{"compound": "NbMo5Pt2", "space_group": "P-4m2", "method": "r2SCAN", "lattice constant a [Å]": 5.007, "lattice constant c [Å]": 5.034}
{"compound": "stannite CCdTS", "space_group": "I-42m, No. 121", "system": "Co dopant on a Cu site (Co_Cu), 1 in 8", "method": "r2SCAN", "remark": "doubtful: the run may have ended in a false, metastable or unconverged electronic or spin state", "substitution energy [eV]": 0.71}
{"compound": "A15 Nb3Al", "space_group": "Pm-3n", "system": "Ga substituting for Al, 12.5% Ga", "method": "PBEsol", "remark": "doubtful: the cells may differ in a second way, such as a distortion that only some of them made, so their differences needn't come from the stated change", "density of states within about 0.4 eV of the Fermi level [states/eV per atom]": 1.244}
{"compound": "RuCuAl3", "space_group": "I4mm, No. 107", "method": "PBEsol", "formation energy [eV/atom]": -0.42}
{"compound": "Y6Rh5Cu", "space_group": "Cmmm, No. 65", "method": "PET-OMAD-S (machine-learned potential)", "bulk modulus [GPa]": 104}
{"compound": "NaH3O2", "space_group": "Pbca", "system": "neutral O vacancy (3-fold site), 48-atom cell, from the pure elements", "method": "SevenNet-l3i5+D3(BJ) (machine-learned potential)", "formation energy [eV]": 3.93}
{"compound": "Y6RhTe2", "space_group": "P31m, No. 157", "system": "neutral interstitial Rh (Rh_i), 27-atom cell, from the pure elements", "method": "r2SCAN", "formation energy [eV]": 0.04}
{"compound": "orthorhombic platinum monosilicide", "space_group": "Pnma, No. 62", "method": "AM05", "computed band gap [eV]": 0.00, "expt.": "band gap 0 eV (B31, a metal, no gap)"}
{"compound": "SrZn5", "space_group": "P6/mmm, No. 191", "system": "Pd dopant on a Zn site (Pd_Zn) (6-fold site), 1 in 30", "method": "PBEsol", "density of states within about 0.4 eV of the Fermi level [states/eV per atom]": 0.401}
{"compound": "Zr3Mn3Ge2Si", "system": "(10-10) film, about 11 Å thick (on the ordered crystal's own axes), with Ga for the outermost Ge", "method": "HSE06", "computed band gap [eV]": 0.00}
{"compound": "TlPbBr3", "space_group": "Cmcm, No. 63", "system": "(100)-oriented surface, 8.7 Å film", "method": "r2SCAN", "computed band gap [eV]": 3.28}
{"compound": "3R-YCuO2", "system": "(10-10)-oriented surface, 6.1 Å film", "method": "LDA", "work function [eV]": 4.89}
{"compound": "ilmenite-type calcium tin oxide", "system": "substitutional Re impurity at the Sn site, on 1 of 8 sublattice sites", "method": "PBEsol", "net spin moment of the cell [μB]": 3, "largest spin moment on one atom [μB]": 1.578}
{"compound": "BaAlSnH", "space_group": "P3m1", "method": "MACE-MPA-0 (machine-learned potential)", "volume [Å³/atom]": 24.4}
{"compound": "Hf2Co3Al", "space_group": "P63/mmc", "system": "(10-10) surface, 8.7 Å film", "method": "HSE06", "remark": "doubtful: it includes the strain energy of another functional's geometry", "surface energy [J/m2]": 1.48}
{"compound": "Ba2Au3Si", "space_group": "Pmm2", "system": "neutral Ba vacancy (next to 8 Au and 4 Si), 24-atom cell", "method": "r2SCAN+SOC", "density of states within about 0.4 eV of the Fermi level [states/eV per atom]": 0.503}
{"compound": "PuGa6", "space_group": "P4/nbm, No. 125", "method": "GAM", "remark": "not the ground state", "density of states within about 0.4 eV of the Fermi level [states/eV per atom]": 1.192, "spin polarisation near the Fermi level [%]": 71.73, "largest spin moment on one atom [μB]": 5.388}
{"compound": "Mg2BrI3", "space_group": "Pm, No. 6", "method": "HSE06+D3", "volume [Å³/atom]": 33.5}
{"compound": "tetragonal strontium molybdate(VI)", "method": "r2SCAN", "volume [Å³/atom]": 14.7, "expt.": "volume 14.71 Å³/atom (diffraction)"}
{"compound": "Cd4Zn3Te7", "space_group": "R3m, No. 160", "system": "Ag dopant on a Cd site (Ag_Cd) (site 1 of 4), 1 in 12", "method": "r2SCAN+D4", "remark": "doubtful: it includes the strain energy of another functional's geometry", "substitution energy [eV]": 1.41}
{"compound": "TaMoN", "space_group": "P4/nmm, No. 129", "system": "Sn dopant on a Ta site (Sn_Ta), 1 in 8", "method": "PBEsol", "density of states within about 0.4 eV of the Fermi level [states/eV per atom]": 0.317}
{"compound": "V3Co", "space_group": "Pm-3n", "system": "Sb substituting for Co, 1 in 8", "method": "MACE-MPA-0 (machine-learned potential)", "substitution energy [eV]": 0.50}
{"compound": "Cd3Zn5S6Te2", "space_group": "P3m1", "system": "I substituting for S (site 2 of 6), 1 in 18", "method": "r2SCAN", "lattice constant a [Å]": 4.094, "lattice constant c [Å]": 27.02, "mean distance from the doped site to its 4 nearest neighbours [Å]": 2.996, "change in volume per atom [%]": 2.526}
{"compound": "Fe3As", "space_group": "P63/mmc, No. 194", "system": "(10-10)-oriented surface, 13.0 Å film", "method": "r2SCAN", "remark": "doubtful", "surface energy [J/m2]": 1.05}